DFT results

compound; space group; functional; volume per atom [Å³/atom]; observed
rhombohedral MgCd2HgTe4; R3m, #160; DFT (PBEsol); 34.0; -
tetragonal TaPt2; I4/mmm, #139; r2SCAN meta-GGA; 16.2; TaPt2 (Cmcm): volume 15.90 Å³/atom (diffraction)
B2 PtAl; Pm-3m, #221; LAK; 14.6; -
orthorhombic CaPtPdGa5; Imm2, #44; SevenNet-l3i5 (machine-learned potential); 18.6; -